formula  space group  case  functional  remark  calculated band gap [eV]  experimental value
Al3 As1 Sb2  P3m1  -  DFT-PBE  -  0.3  -
wurtzite mercury(II) telluride  -  -  revPBE  -  0.0  HgTe (F-43m): band gap = 0 eV (a semimetal, at an unstated temperature)
Ge2 N8 Si3 Sn1  Pm  uniaxially strained by -2% along [001]  HSE06@PBE  -  3.8  -
LiAlTi2O6  Pmm2  -  DFT-HSE06  -  4.6  -
Fe1 Ni2 Pt1  Pmmm  -  LAK  not the ground state  0.0  -
AlB3N3P  Cm  -  DFT-r2SCAN  -  1.5  -
WHf2VO8  Pm  on the lattice of WTi2VO8  DFT-HSE06  -  0.0  -
Mo1 S4 Ta1  P6̄m2  under biaxial strain of +1.5% in the (0001) plane  rSCAN  -  0.0  -
Hf1 O8 Ti1 Zr2  Pmm2  -  DFT-HSE06  -  3.8  -
LaYO3  P3m1  -  BLYP  -  4.0  -
sodium metaantimonate (NaSbO₃)  P4/mbm  -  vdW-DF2  -  0.7  NaSbO3 (ilmenite, R-3): band gap = 3.6 eV
Hf1 O8 Sn2 Zr1  P422  -  DFT-PBEsol  -  2.9  -
ilmenite-type lithium metatantalate  -  -  DFT-r2SCAN  -  4.6  LiTaO3 (R3c): band gap = 4.7 eV
ordered Hf₀.₂₅Zr₀.₇₅O₂  P4̄m2  under biaxial strain of +1.5% in the (001) plane  PBE0@PBE  -  6.6  -
Al1 F6 K1 Na2  Fm3̄m  lattice fixed to that of Na₂KScF₆  DFT-PBE  -  4.7  -
Na1 O6 Ti1 V2  Cm  -  DFT-PBEsol  doubtful: the gap is so narrow that the bands may be crossed or inverted  0.0  -